Computed values

When an Al_Sc center in F9LuSc2 in Cmmm (1 in 4) is calculated with PET-OMat-S (machine-learned potential), the substitution energy is 2.05 eV.

We ran r2SCAN+rVV10 on a nanosheet of ordered Sn0.5Ge0.5Se0.5Te0.5 in Pm (3 layers) (remark: doubtful) and found that its electron affinity is 3.36 eV.

We ran revTPSS on the LaOS(110) surface in Cmce (5.4 Å film) and found that its ionization energy is 3.97 eV.

We ran HSE06@PBE on a sheet of Mo3S4Se2 in Cm (2 layers) (remark: doubtful) and found that its electron affinity is 3.34 eV.

We ran hybrid DFT (HSE06) on AsCsH2O4 in P2_1/m and found that its calculated band gap is 6.05 eV.

We ran DFT-LDA on ordered Ba0.75Sr0.25Cl2 in Pm-3m and found that its formation energy is -2.96 eV per atom.

We ran PBE+D3(BJ) on a Mo_Ti× center in MoS2Se2Ti in P-6m2 (24-atom cell, from the pure elements) and found that its formation energy is 1.50 eV.

We ran DFT-LDA on ordered Zr0.5Ti0.5O2 in I-4m2 and found that its formation energy is -3.60 eV per atom. Measurements on ZrTiO4 (alloy, Pbcn) find a formation enthalpy of -2024 kJ/mol, or -3.497 eV/atom (298 K, oxide-melt solution calorimetry).

When a W_Nb center in MoN2Nb in Pmm2 (1 in 8) is calculated with RPBE, the density of states within about 0.4 eV of the Fermi level is 0.418 states/eV per atom.

When the (11-20) surface of SnGe3 in R3m (4.2 Å film, hydrogen-capped) is calculated with r2SCAN+rVV10, the electron affinity is 3.09 eV.

We ran DFT (PBE) on BiLa4Sb in I4mm and found that its volume is 33.7 Å³ per atom.

We ran DFT (PBEsol) on the FeSi-type CoGe(001) surface (4.6 Å film) and found that its work function is 4.63 eV.